CsCoCrF6 (space group C2/m) by r2SCAN+U → computed minimum direct band gap 2.60 eV
Co6O5F7 (space group P1) by r2SCAN+U → computed minimum direct band gap 0.82 eV
BaAg2(CO3)2 (space group P-3) by hybrid DFT (HSE06) → computed minimum direct band gap 4.78 eV, computed band gap with SOC 4.06 eV
BiCrO4 (bismuth chromium oxide) (space group Fddd) by hybrid DFT (HSE06) → computed minimum direct band gap 1.80 eV
SnGe2Te3 (space group P-3m1) by hybrid DFT (HSE06) → computed minimum direct band gap 0.31 eV, computed band gap with SOC 0.09 eV, computed smallest direct gap including spin–orbit coupling (SOC) 0.11 eV
BaH2Te2O8 (space group P21/c) by hybrid DFT (HSE06) → computed minimum direct band gap 4.37 eV, computed band gap with SOC 4.32 eV, computed smallest direct gap including spin–orbit coupling (SOC) 4.38 eV
ordered Cs0.5K0.5NaS (space group P4mm) by r2SCAN+rVV10 → computed minimum direct band gap 2.99 eV
AgIrF5 (silver iridium fluoride) (space group C2/c) by hybrid DFT (HSE06) → computed minimum direct band gap 1.97 eV
NaZnZr2F11 (sodium zinc zirconium fluoride) (space group C2/m) by hybrid DFT (HSE06) → computed minimum direct band gap 8.28 eV, computed band gap with SOC 8.22 eV
Sc2Br2Cl (space group C2/m) by hybrid DFT (HSE06) → computed minimum direct band gap 1.31 eV, computed band gap with SOC 1.16 eV
TlLa3S6 (thallium lanthanum sulfide) (space group Cmc21) by r2SCAN+rVV10 → computed minimum direct band gap 2.02 eV, computed band gap with SOC 1.90 eV
LaWN3 (lanthanum tungsten nitride) (space group R3m) by hybrid DFT (HSE06) → computed minimum direct band gap 2.72 eV, computed band gap with SOC 1.36 eV, computed smallest direct gap including spin–orbit coupling (SOC) 2.51 eV [lab value: LaWN3 (R3c): smallest direct gap = 2.2 eV (powder), band gap = 1.2 eV (powder)]
PaLi2GeSe4 (space group P2/m) by hybrid DFT (HSE06) → computed minimum direct band gap 1.52 eV
BaV2MoO8 (space group C2/m) by hybrid DFT (HSE06) → computed minimum direct band gap 1.48 eV
C13H12ClNO (space group P-1) by hybrid DFT (HSE06) → computed minimum direct band gap 4.41 eV, computed band gap with SOC 4.39 eV
FrAl2F7 (francium aluminum fluoride) (space group P2/m) by DFT (r2SCAN) → computed minimum direct band gap 7.68 eV, computed band gap with SOC 7.41 eV, computed smallest direct gap including spin–orbit coupling (SOC) 7.51 eV
K2Np3O14Te2 (space group P-1) by DFT (r2SCAN) → computed minimum direct band gap 1.14 eV, computed band gap with SOC 0.85 eV
EuSbO2Cl (space group Cmcm) by hybrid DFT (HSE06) → computed minimum direct band gap 2.41 eV, computed band gap with SOC 2.13 eV
Mn2O3Br (space group Pnma) by hybrid DFT (HSE06) → computed minimum direct band gap 1.68 eV
C13H17N7O (space group P-1) by hybrid DFT (HSE06) → computed minimum direct band gap 4.08 eV, computed band gap with SOC 4.08 eV
SnPO4 (space group P21/c) by hybrid DFT (HSE06) → computed minimum direct band gap 4.89 eV, computed band gap with SOC 4.77 eV, computed smallest direct gap including spin–orbit coupling (SOC) 4.88 eV
SrPdBr4 (space group I-4m2) by hybrid DFT (HSE06) → computed minimum direct band gap 2.26 eV, computed band gap with SOC 2.15 eV
Li3PtO4 (lithium platinum oxide) (space group P2/c) by hybrid DFT (HSE06) → computed minimum direct band gap 1.08 eV
GaTi4Te8 (space group F-43m) by hybrid DFT (HSE06) → computed minimum direct band gap 0.52 eV